First-principles data

[DFT-PBEsol] C14 ZrMn2 (space group P63/mmc): length of lattice vector a = 4.859 Å, unit-cell parameter c = 8.094 Å, ρ = 8.072 g/cc, mean nearest-neighbour (NN) spacing = 2.556 Å, average bond length from Zr to its 16 closest atoms = 2.897 Å; vs measured: a = 5.036 Å
[HSE06@PBE] AlGaO3 (space group R32, No. 155): calculated widest gap in the density of states around EF = 5.849 eV, calculated occupied-unoccupied gap = 5.849 eV; vs measured: AlGaO3 (alloy, R-3c): band gap 6.45 eV (film, XPS energy-loss onset)
[DFT-PBE] Co3NiCu2 (space group C2/m), (100) surface, 6.2 Å film: surface energy = 1.78 J/m2
[DFT (r2SCAN)] MgZn2Te3(100) (space group Imm2, No. 44), 8.7-Å-thick slab: E_vac − E_CBM = 3.06 eV